Calculated properties

1. Sr4S3O (C2/m): r2SCAN+rVV10 calculated min. direct gap 2.729 eV
2. GeSiC2 (P-4m2), at 8 GPa: WC atomic volume 10.7 Å3/atom
3. Cd2SeTe (I-42d): r2SCAN ΔHf -0.66 eV/atom
4. BaZrP2 (R-3m): PBEsol atomic volume 23.8 Å3/atom
5. RbLaF4 (P4/mmm): r2SCAN unit cell dimension a 4.092 angstrom, c 6.536 angstrom, volumetric mass density 4.558 g/cm3, mean nearest-neighbor separation 2.504 angstrom
6. A15 Nb3Rh, -0.5% axial strain in the [110] direction: PET-OMat-S (machine-learned potential) ΔE vs. the undeformed cell 0.279 meV per atom, σ (uniaxial, tension positive) -1.056 GPa
7. InGa3P3Sb (Pm): HSE06 softest optical mode frequency at q = 0 (negative if unstable) 50.62 1/cm
8. KHF2 (R-3m): r2SCAN static dielectric constant ε0 5.0
9. SrIr3B2 (P6/mmm): AM05+U electronic DOS in a window of about ±0.2 eV centered on the Fermi energy 0.174 states/eV per atom
10. PdAs2 (Pa-3): PBEsol volumetric mass density 7.937 g/cm3, mean nearest-neighbor separation 2.458 angstrom, unit cell dimension a 5.986 angstrom, average nearest-neighbor distance around Pd (CN = 6) 2.496 angstrom [expt.: density = 7.94 g/cm³ (pyrite, 298 K), a = 5.986 Å]
11. YCu4Al2 (I4/mmm): HSE06 calculated bandgap energy 0.00 eV
12. InGaAl3N5 (R3m): r2SCAN calculated bandgap energy 1.50 eV
13. Mn4AlC (I422): PBEsol electronic DOS in a window of about ±0.2 eV centered on the Fermi energy 0.966 states/eV per atom, VRH shear modulus G 80.04 GPa, Young's modulus E in the Hill approximation 218.5 GPa, C11 357.1 GPa, C12 269.0 GPa, C13 170.8 GPa
14. Cu7Ge (Fm-3m): vdW-DF atomic volume 13.2 Å3/atom
15. Rb2Na2MgZn3As4 (Fmm2): DSH calculated min. direct gap 1.187 eV
16. AuAg (C2/m): HSEsol calculated bandgap energy 0.00 eV
17. Ca3WO6 (P21/c), strained +1.5% in shear between [100] and [010]: DD-r2SCANH calculated bandgap energy 5.71 eV [expt.: unstrained Ca3WO6 (P21/c): band gap = 3.6 eV (powder, diffuse reflectance)]
18. CaY2AlO (P4/mmm): SevenNet-0 (machine-learned potential) atomic volume 21.5 Å3/atom
19. LaRh2NiB (P4/mmm): r2SCAN atomic volume 14.8 Å3/atom
20. MnNiCu2 (I-4m2): r2SCAN softest optical mode frequency at q = 0 (negative if unstable) 182.4 1/cm
21. Na2SrSe2 (P-3m1): PBEsol static dielectric constant ε0 9.3
22. Ga4NAs2P (P3m1): GFN1-xTB (tight binding) atomic volume 20.9 Å3/atom
23. LaSc2Zn (P4/mmm): PBEsol incompressibility 49 GPa
24. Fr2MnCl6 (Fm-3m): HSE06 atomic volume 33.3 Å3/atom
25. Ti4SnC2Se (P-6m2): PBEsol (remark: without LO-TO splitting) top zone-centre optical mode 617 1/cm
26. SrCaZnTeO6 (Cm): HSE06 electron effective mass 0.38 m₀
27. Fe8Ga (I4/mmm): LDA electronic DOS in a window of about ±0.2 eV centered on the Fermi energy 1.174 states/eV per atom, DOS spin polarization near EF -8.64 %, largest atomic spin magnetic moment 2.207 μ_B
28. La2Mn4AlGa3C2 (I4mm): PBEsol LaMn2Al2C–LaMn2Ga2C mixing energy (P4/mmm endmembers as reference) -0.191 meV per atom, Poisson's ratio (Voigt–Reuss–Hill average) 0.210, aggregate compressional wave velocity VP 6.266 km/s, polycrystalline shear wave velocity 3.795 km/s, θD from the mean sound velocity 512.0 K
29. AuAgIn3Sn (Pmm2): WC electronic DOS in a window of about ±0.2 eV centered on the Fermi energy 0.371 states/eV per atom
30. Sc3Se2S (Immm), -1% uniaxial strain along [001]: PBEsol electronic DOS in a window of about ±0.2 eV centered on the Fermi energy 0.518 states/eV per atom, ΔE vs. the undeformed cell 0.597 meV per atom, σ (uniaxial, tension positive) -0.947 GPa
31. Ga3Al4N7 (R3m): OFR2 (remark: doubtful: it includes the strain energy of another functional's geometry) ΔHf -1.17 eV/atom
32. BiAlO2S (P4mm): LDA relative permittivity εr (electronic contribution, averaged over directions) 6.902, long-wavelength refractive index n∞ averaged over polarisation directions 2.627, birefringence (ne − no) -0.424, softest optical mode frequency at q = 0 (negative if unstable) 133.8 1/cm